Task: estimate the r2SCAN+rVV10 result for the (010) monoclinic Ru2PtNi surface (No. 12) (6.7 Å film).
Answer: calculated energy band gap 0.00 eV

Q: What does PBEsol give for monoclinic InGa4PSb4 (No. 8)?
A: The calculated energy band gap is 0.00 eV.

Measurements on bulk SiO2 (P42/mnm) find an optical gap of 8.75 eV (single crystal, 290 K, optical absorption threshold).
Task: estimate the HSE06@PBE result for the (100) surface of stishovite (SiO2) (P42/mnm) (10.5 Å film).
Answer: calculated energy band gap 6.68 eV

Q: What does PBE+D3(BJ) give for ZnCl2 (R-3m)?
A: The calculated energy band gap is 4.21 eV.

Experiment gives bulk Cu2WS4 (I-42m) a band gap of 2.1 eV (powder, diffuse reflectance).
Task: estimate the r2SCAN+D3(BJ) result for an isolated sheet of P-copper tungsten sulfide (1 layer).
Answer: calculated energy band gap 1.77 eV

Measurements on Sb4Se3S3 (alloy, Pnma) find a band gap of 1.33 eV (nanostructure, optical absorption).
Task: estimate the PBE+D3(BJ) result for an isolated sheet of monoclinic Sb4Se3S3 (No. 10) (2 layers).
Answer: calculated energy band gap 0.35 eV

Q: What does HSE06 give for cubic Si7Ge (No. 215)?
A: The calculated energy band gap is 0.99 eV.

Q: What does PBEsol give for the (010) orthorhombic Mn2Fe3 surface (No. 69) (3.9 Å film) (remark: doubtful)?
A: The calculated energy band gap is 0.00 eV.

Task: estimate the revPBE result for the (11-20) trigonal In3P2Sb surface (No. 156) (6.5 Å film).
Answer: calculated energy band gap 0.53 eV

Task: estimate the optB88-vdW result for a (110) film of YPtCd (about 8 Å thick).
Answer: calculated energy band gap 0.00 eV

Q: What does PBEsol give for CuNi5O8 (F-43m)?
A: The calculated energy band gap is 0.00 eV.

Task: estimate the revPBE result for the (11-20) rhombohedral AlBN2 surface (No. 160) (8.6 Å film).
Answer: calculated energy band gap 2.52 eV

Task: estimate the r²SCAN result for the (11-20) rhombohedral Ag2Cu2Al surface (No. 160) (7.0 Å film).
Answer: calculated energy band gap 0.00 eV

Q: What does LDA give for the (100) tetragonal BaNi2PAs surface (No. 107) (5.9 Å film)?
A: The calculated energy band gap is 0.00 eV.

Q: What does PBE give for trigonal MgHg2S2Se (No. 156) (remark: doubtful: the gap is so narrow that the bands may be crossed or inverted)?
A: The calculated energy band gap is 0.13 eV.

When bulk PbF2 (phase not stated) is measured, the band gap is 5.8 eV (300 K).
Task: estimate the r²SCAN result for the (001) alpha-lead(II) fluoride surface (15.3 Å film).
Answer: calculated energy band gap 4.88 eV